N8Nb7Ta [Fmm2] | PET-MAD-S 1.6 (machine-learned potential) | incompressibility 264 GPa
GeHf2O8Si [Pm] | PET-OMat-S (machine-learned potential) | incompressibility 220 GPa
CoMoRu2 [P4/mmm] | MACE-MPA-0 (machine-learned potential) | incompressibility 283 GPa
B2 ZrPd [Pm-3m] | MACE-MPA-0 (machine-learned potential) (remark: doubtful: the cell is unstable against strain in DFT) | incompressibility 127 GPa
BeCd3S2Se2 [P3m1] | PET-OMAD-S (machine-learned potential) | incompressibility 59 GPa
GaIn2NSb2 [Imm2] | PET-OMat-S (machine-learned potential) (remark: doubtful: it relaxed to a cell whose proportions differ from the given one's by over 8%) | incompressibility 48 GPa
AlCoIrTa [P4mm] | PET-OMat-S (machine-learned potential) | incompressibility 215 GPa
AsB [Fm-3m] | PW91 | incompressibility 125 GPa [experiment: AsB (zinc blende, F-43m): bulk modulus 148 GPa]
SSeZr [P-3m1] | optB88-vdW | incompressibility 36 GPa
rock-salt NTi [Fm-3m] | DFT (PBE) | incompressibility 279 GPa [experiment: bulk modulus 288 GPa (rock salt (B1))]
Ca3SiTe [P-6m2] | DFT (PBEsol) | incompressibility 37 GPa
Co2FeNi [C2/m] | EAM (force field) | incompressibility 163 GPa
Hg2Se3Te3Zn4 [P3m1] | DFT (PBEsol) | incompressibility 51 GPa
cubic perovskite AlO3Y [Pm-3m] | DFT (PBEsol) | incompressibility 215 GPa [experiment: AlO3Y (Pnma): bulk modulus 200.4 GPa]
Al3P2As [P3m1] | MACE-MPA-0 (machine-learned potential) | incompressibility 93 GPa
4H-Ag [P63/mmc], started as P63/mmc | PET-OMAD-S (machine-learned potential) | incompressibility 113 GPa [experiment: Ag (Fm-3m): bulk modulus 103 GPa (isotropic)]